1. monoclinic ordered SiTe₀.₅S₁.₅ [C2, #5]: LDA hole conductivity effective mass (directional harmonic mean) 1.591 m_0
2. tetragonal K₂HgTe₂ [I4/mmm, #139]: r2SCAN+D3(BJ) hole conductivity effective mass (directional harmonic mean) 0.780 m_0, median optical excitation energy 4.764 eV
3. Mn3Co [P63/mmc]: HSE06 theoretical E_g 0.0 eV
4. triclinic C₂F₆O₃ [P1̄, #2], under 1.5 GPa: r2SCAN+D3(BJ) cell volume per atom 11 Å^3/atom [lab value: C2F6O3 (P-1) at ambient pressure: volume 12.73 Å³/atom (diffraction)]
5. tetragonal CoNb [P4/mmm, #123]: SOGGA cell volume per atom 13 Å^3/atom
6. BaBeSnO4 [Cm]: HSE06 avg. NN distance at the Sn site (4 neighbors) 1.940 angstrom
7. cubic RhPt [Pm3̄m, #221]: r2SCAN average DOS within approximately ±0.2 eV of the Fermi level 1.476 states/eV per atom, mean carrier speed at the Fermi energy 3.728 10⁵ m/s
8. rhombohedral Bi₂Se₃, uniaxial [0001] strain of -4.5%, laterally clamped: r2SCAN+D3(BJ) mean NN distance 2.883 angstrom, shortest center-to-vertex distance in the Bi coordination polyhedron 2.841 angstrom, maximum first-shell bond length around bismuth 3.050 angstrom